{"formula": "CoPt", "sg": "R3m, #160", "case": "(112̄0) slab, 4.0 Å thick layer", "xc": "GGA-PBEsol", "magnetic moment [μ_B/atom]": 1.18}
{"formula": "CaAuAs", "sg": "P6₃mc, #186", "case": "(112̄0) slab, 8.8 Å thick layer", "xc": "r2SCAN meta-GGA", "computed lowest direct band-gap energy E_dir [eV]": 1.100}
{"formula": "CaMgAu2", "sg": "P4/mmm", "case": "(110) surface, 7.2 Å film", "xc": "HISS+SOC", "work function Φ [eV]": 3.27}
{"formula": "Sr₃Mg₂Al₄", "sg": "C2/m, #12", "case": "(010) slab, 4.8 Å thick layer", "xc": "HSE06 hybrid DFT", "average DOS within approximately ±0.2 eV of the Fermi level [states/eV per atom]": 0.448}
{"formula": "NiAs-type cobalt monosulfide", "sg": "P6₃/mmc, #194", "xc": "r2SCAN meta-GGA", "mean atomic volume [A^3/atom]": 12.3, "lab value": "volume = 12.66 Å³/atom (diffraction)"}
{"formula": "SrScAs", "sg": "I4/mmm, #139", "case": "(100) slab, 4.4 Å thick layer", "xc": "r2SCAN meta-GGA", "mean nearest-neighbour (NN) spacing [Å]": 2.862, "film thickness measured between the outermost atomic centers [Å]": 3.258, "minimum interatomic distance [Å]": 2.681}
{"formula": "MgY₃N", "sg": "R3̄c, #167", "case": "(101̄0) slab, 7.9 Å thick layer", "xc": "HSE06 hybrid DFT", "remark": "doubtful: it includes the strain energy of another functional's geometry", "specific surface energy [J/m2]": 1.21}
{"formula": "Sr₇Bi₃O₂", "sg": "I4/mmm, #139", "case": "neutral O vacancy (V_O), 24 atoms/cell", "xc": "HSE06 hybrid DFT", "average DOS within approximately ±0.4 eV of the Fermi level [states/eV per atom]": 0.449}
{"formula": "CsPbInBr₆", "sg": "P312, #149", "xc": "SevenNet-l3i5 (machine-learned potential)", "bulk modulus [GPa]": 8}
{"formula": "Mg₄SnTe₅", "sg": "Imm2, #44", "xc": "HSE06 hybrid DFT", "E_form [eV per atom]": -0.80}
{"formula": "Rb₂TeBr₄I₂", "sg": "I4/m, #87", "xc": "r2SCAN meta-GGA", "computed band-gap energy [eV]": 1.96}
{"formula": "Ti₄Co₇Ge₃Si₃", "sg": "R3m, #160", "xc": "LAK", "average DOS within approximately ±0.4 eV of the Fermi level [states/eV per atom]": 0.742}
{"formula": "Ca3PdGa3Ge2", "sg": "P-62m", "case": "(10-10) surface, 17.9 Å film", "xc": "HISS", "work function Φ [eV]": 3.15}
{"formula": "Sr₂HfBiO₆", "sg": "P2₁/c, #14", "case": "(010) slab, 6.0 Å thick layer", "xc": "HSE06 hybrid DFT", "remark": "doubtful: a missing or small moment may come from starting with too little spin, or none", "work function Φ [eV]": 5.17}
{"formula": "V4CrMn", "sg": "P4/mmm", "xc": "r2SCAN+rVV10", "E_form [eV per atom]": -0.08}
{"formula": "lanthanum diphosphide", "sg": "Cc, #9", "xc": "r2SCAN+D4", "remark": "doubtful: it includes the strain energy of another functional's geometry", "E_form [eV per atom]": -1.29}